When NbVW$_2$ (space group Fm-3m) is calculated with PBEsol+DMFT, the computed E$_{gap}$ is 0.00 eV.

When HfRh$_2$Cu (space group Fm-3m) is calculated with HISS+SOC, the computed E$_{gap}$ is 0.00 eV.

When M'-type LuTaO$_4$ is calculated with HSE06, the computed E$_{gap}$ is 5.67 eV.

We ran HSE06 on TaNbVN$_3$ (space group P-6) and found that its computed E$_{gap}$ is 0.00 eV.

We ran DD-r2SCANH on Pb2Sn2Se2STe (space group Cm) (+1% biaxial strain in the (001) plane) and found that its computed E$_{gap}$ is 0.57 eV.

When Cs$_2$PbClI$_3$Br$_2$ (space group Fmm2) is calculated with HSE06, the computed E$_{gap}$ is 0.61 eV.

When MgIrAgAl (space group F-43m) (at the lattice parameters of MgIrRhAl) is calculated with HSE06, the computed E$_{gap}$ is 0.00 eV.

We ran B3PW91 on BaSrCa$_2$O$_2$Te$_2$ (space group P3m1) ((0001) plane strained biaxially by +2.4%) and found that its computed E$_{gap}$ is 3.45 eV.

When La$_4$Sc (space group R-3m) (pressure: 1.5 GPa) is calculated with HSE03, the computed E$_{gap}$ is 0.00 eV.

We ran SCAN on MgZn$_2$O$_3$ (space group I-4m2) and found that its computed E$_{gap}$ is 1.89 eV. Experiment gives MgZn2O3 (alloy, P63mc) a band gap of 3.99 eV (film, optical transmission).

We ran HSE06 on Rh$_{10}$SnPb (space group C2/m) (uniaxial strain ∥ [100]: +2%) and found that its computed E$_{gap}$ is 0.00 eV.

We ran HSE06 on Rb$_2$PdF$_5$ (space group P4/mmm) ((100) plane strained biaxially by +1.2%) and found that its computed E$_{gap}$ is 0.00 eV.

We ran WC on Nb$_3$V$_3$Ir$_2$ (space group R32) and found that its computed E$_{gap}$ is 0.00 eV.

We ran WC on SrY$_2$O$_4$ (space group Fd-3m) and found that its computed E$_{gap}$ is 3.73 eV. In experiments on SrY2O4 (Pnma), the band gap is 6.1 eV (vacuum-ultraviolet reflectance).

We ran sX-LDA on alpha-O (pressure: 1.5 GPa) and found that its computed E$_{gap}$ is 5.81 eV.

When cubic Na$_3$Sb (space group Fm-3m) is calculated with HSE06, the computed E$_{gap}$ is 1.09 eV. When Na3Sb (hexagonal, P63/mmc) is measured, the band gap is 1.1 eV (n-type photocathode).

We ran r2SCAN on Ag$_3$SeO$_4$F (space group P-43m) and found that its computed E$_{gap}$ is 0.67 eV.

When CoAuCu (space group P3m1) ((11-20) plane strained biaxially by +3%) is calculated with PBEsol, the computed E$_{gap}$ is 0.00 eV.

When KNaCa$_2$Br$_6$ (space group R3) is calculated with r2SCAN+D3(BJ), the computed E$_{gap}$ is 5.25 eV.

We ran r2SCAN+rVV10 on NbZn$_2$ (space group Immm) (at the lattice parameters of NbPd$_2$) and found that its computed E$_{gap}$ is 0.00 eV.

We ran r2SCAN+rVV10 on CdI2-type SiS$_2$ and found that its computed E$_{gap}$ is 1.70 eV.

When Sc3AsSe3Te3 (space group R3m) is calculated with HSE06+D3(BJ), the computed E$_{gap}$ is 0.71 eV.

When MgTaRh2 (space group P4/mmm) (on the lattice of MgWRh2) is calculated with PBEsol, the computed E$_{gap}$ is 0.00 eV.

When Sr$_2$HfSnO$_6$ (space group C2/m) is calculated with PBEsol0, the computed E$_{gap}$ is 6.52 eV.

We ran HISS+SOC on CdAt$_2$ (space group P-3m1) and found that its computed E$_{gap}$ is 1.52 eV.

When Te2SeSO8 (space group Cm) (+2% biaxial strain in the (010) plane) is calculated with PBEsol, the computed E$_{gap}$ is 2.84 eV.

We ran r2SCAN on Cd4Zn2SeS3Te2 (space group C2) and found that its computed E$_{gap}$ is 0.96 eV.

When Na$_2$LiRhH$_6$ (space group Fm-3m) is calculated with HSE06, the computed E$_{gap}$ is 4.23 eV.

When BaAgI$_5$Br (space group P1) is calculated with MS-PBEl, the computed E$_{gap}$ is 0.00 eV.

When Pt5Zn (space group Cmmm) is calculated with r2SCAN, the computed E$_{gap}$ is 0.00 eV.

We ran HISS on NbTa$_2$Mo$_5$ (space group I4/mmm) and found that its computed E$_{gap}$ is 0.00 eV.

We ran optB88-vdW on MgZnS$_2$ (space group Pna2$_1$) ((001) plane strained biaxially by -0.5%) and found that its computed E$_{gap}$ is 2.81 eV.